DFT results

r²SCAN run on CrHf31N16 (Pm) finished: computed E_gap = 0.00 eV
HSE06 run on Cr2NiRb2Te4 (Fmmm) finished: computed E_gap = 1.44 eV
r2SCAN+rVV10 run on tetragonal S2Si (I-42d), nonmagnetic calculation finished: computed E_gap = 3.33 eV
r²SCAN run on Sc4MgSi2 (Pbcm) finished: computed E_gap = 0.00 eV
evGW0 run on double perovskite La2LiO6Ta finished: computed E_gap = 7.01 eV
r²SCAN run on RuIrO3 (P2/m) finished: computed E_gap = 0.00 eV
r2SCAN+rVV10 run on NbPdS3 (R-3) finished: computed E_gap = 0.00 eV
HSE06 run on Cu2MgIn2S5 (Cm) finished: computed E_gap = 1.26 eV
r²SCAN run on AlAu4Sc2Zn (P-3m1) finished: computed E_gap = 0.00 eV
HSE06 run on Cd4Cl3H3O4 (C2/m) finished: computed E_gap = 1.90 eV
r2SCAN+U run on Ni2O5W (Cc) finished: computed E_gap = 2.73 eV
r2SCAN+rVV10 run on ScAlNb2Te6 (P-3m1) finished: computed E_gap = 0.00 eV
r²SCAN run on GaO3Tl (P6_3/mmc) finished: computed E_gap = 0.77 eV
HSE06 run on F6Mn6O6Te (R-3) finished: computed E_gap = 3.34 eV
GW (G₀W₀@r2SCAN) run on Ag4CdF16K2 (P422) finished: computed E_gap = 5.49 eV
HSE06 run on Al(N3)3 (I-4) finished: computed E_gap = 4.12 eV
HSE06 run on Gd5O12Ru2 (C2/m) finished: computed E_gap = 2.11 eV
HSE06 run on YScAl2O6 (Pmn21) finished: computed E_gap = 6.71 eV
HSE06 run on GaLiSe4Zn2 (I-42m) finished: computed E_gap = 2.81 eV
r2SCAN+rVV10 run on MgO6SnZr2 (R3) finished: computed E_gap = 2.51 eV
HSE06 run on BaFe4O7 (Pmmn) finished: computed E_gap = 3.36 eV
HSE06 run on HgAs2S4 (P1) finished: computed E_gap = 1.58 eV
HSE06 run on rhombohedral Cr2S3 (R-3) finished: computed E_gap = 1.34 eV; vs experiment: band gap = 0.98 eV (powder, UV-Vis absorption)
r²SCAN run on CMnTi3Zn2 (Fd-3m) finished: computed E_gap = 0.00 eV